Calculated properties

Q: What does LAK give for a (0001)-oriented surface of lonsdaleite (carbon) in P6₃/mmc, no. 194 (18.7-Å-thick slab passivated with hydrogen)?
A: The IP is 3.17 eV.

Q: What does PW91 give for the (001) surface of AgReO4 in I41/a (5.8 Å film)?
A: The IP is 7.45 eV.

Q: What does PBE give for a (10-10)-oriented hexagonal-diamond germanium surface in P6₃/mmc, no. 194 (13.8-Å-thick slab passivated with hydrogen)?
A: The IP is 3.70 eV.

Task: estimate the r²SCAN result for a (100)-oriented Sc₃Al₂N₅ surface in C2/m, no. 12 (film 10.4 angstroms in thickness).
Answer: IP 4.60 eV

Q: What does optB88-vdW give for a (010)-oriented ScAl₃N₄ surface in Cm, no. 8 (film 8.0 angstroms in thickness)?
A: The IP is 5.00 eV.

Q: What does PBEsol give for the (100) surface of ZrO2 in P42/nmc (3.6 Å film)?
A: The IP is 6.16 eV.

Task: estimate the rSCAN result for a two-dimensional (2D) nanosheet of 4H-tin disulfide (1 monolayer).
Answer: IP 7.13 eV
In the lab, SnS2 (P-3m1) shows an ionisation energy of 6.44 eV (single crystal, 300 K, slight surface contamination, possible band bending, XPS).

Task: estimate the PBE result for a sheet of WSTe (remark: doubtful).
Answer: IP 5.67 eV

Task: estimate the revPBE+D3(BJ) result for a sheet of Mg4H2O5 in P-3m1 (1 layer).
Answer: IP 3.51 eV

Task: estimate the PW91 result for the (110) surface of rutile TiO2 in P42/mnm (6.5 Å film).
Answer: IP 7.51 eV
Experiment gives it an ionisation energy of 7.67 eV (single crystal, (110) face, UPS work function plus XPS valence-band edge).

Task: estimate the LDA result for a sheet of W2S3Se in P2/m (2 layers).
Answer: IP 5.13 eV

Task: estimate the HSE06 result for a (100)-oriented surface of ZrTiO₄ (zirconium titanate) in I-4m2, no. 119 (film 3.9 angstroms in thickness).
Answer: IP 8.27 eV

Task: estimate the PBEsol result for a (11-20)-oriented α-germanium telluride surface (film 8.5 angstroms in thickness).
Answer: IP 4.75 eV

Task: estimate the HSE06@PBE result for the (010) surface of Au2O3 in Fdd2 (12.8 Å film).
Answer: IP 7.49 eV

Task: estimate the PBEsol result for the (11-20) surface of Cd2ZnS3 in P3m1 (4.1 Å film).
Answer: IP 6.10 eV

Q: What does PBEsol give for a sheet of Si4H (with Br for the outermost H)?
A: The IP is 5.03 eV.

Task: estimate the PBEsol result for a (110) film of BaTe (about 10 Å thick).
Answer: IP 4.05 eV

Task: estimate the PBE+D3(BJ) result for a (110)-oriented surface of orthorhombic tridymite (silica) in C222₁, no. 20 (film 13.2 angstroms in thickness).
Answer: IP 6.51 eV
Experiment gives SiO2 (amorphous) an ionisation energy of 9.4 eV.

Task: estimate the HSEsol result for a (11-20)-oriented ScTlSe₂ surface in R-3m, no. 166 (film 7.8 angstroms in thickness).
Answer: IP 5.16 eV

Task: estimate the RPBE result for a (110)-oriented surface of AlSb (aluminum antimonide) (film 17.6 angstroms in thickness).
Answer: IP 4.76 eV
In experiments on it, the ionisation energy is 5.15 eV (single crystal, (110) face, photoelectric threshold).

Q: What does HSE06@PBE give for a (110)-oriented monoclinic GaAlO₃ surface (film 8.7 angstroms in thickness)?
A: The IP is 8.07 eV.

Q: What does HSE06 give for a (110)-oriented rock-salt lead selenide surface in Fm-3m, no. 225 (film 4.4 angstroms in thickness)?
A: The IP is 5.23 eV.

Task: estimate the PBE result for a (100)-oriented MgZn₄SeTe₄ surface in Imm2, no. 44 (film 8.7 angstroms in thickness).
Answer: IP 5.36 eV

Q: What does PBE give for a (110)-oriented VNiSi surface in F-43m, no. 216 (film 7.8 angstroms in thickness) (remark: doubtful: the k-points may have missed a band edge, or a crossing of bands)?
A: The IP is 4.79 eV.

Q: What does PBEsol give for a (110) slab of InSb (indium antimonide) (film thickness ~9 Å)?
A: The IP is 4.63 eV.

Task: estimate the PBE+D3 result for a (110)-oriented surface of MgO (magnesium oxide) (film 9.0 angstroms in thickness).
Answer: IP 4.68 eV
In experiments on MgO (Fm-3m), the ionisation energy is 6.7 eV (MIES).

Q: What does r²SCAN give for a (110)-oriented surface of AlN (aluminum nitride) in F-43m, no. 216 (film 6.2 angstroms in thickness)?
A: The IP is 5.98 eV.
Measurements on AlN (P63mc) find an ionisation energy of 9.5 eV (air-exposed epitaxial film, unchanged after sputter and anneal, synchrotron ARUPS).

Task: estimate the LDA+U result for a two-dimensional (2D) nanosheet of GeCrTe₃ in R-3, no. 148 (layer count 2).
Answer: IP 5.21 eV

Task: estimate the PW91 result for the (11-20) surface of Cd2HgS2Te in P3m1 (4.3 Å film).
Answer: IP 5.69 eV

Q: What does PBE give for a two-dimensional (2D) nanosheet of InS (indium monosulfide)?
A: The IP is 6.36 eV.

Q: What does PBEsol give for a (11-20)-oriented HgZnSSe surface in P3m1, no. 156 (film 8.1 angstroms in thickness)?
A: The IP is 5.67 eV.

Q: What does HSE06 give for a (010)-oriented GeSn₂N₄ surface in P2₁/m, no. 11 (film 8.3 angstroms in thickness)?
A: The IP is 6.28 eV.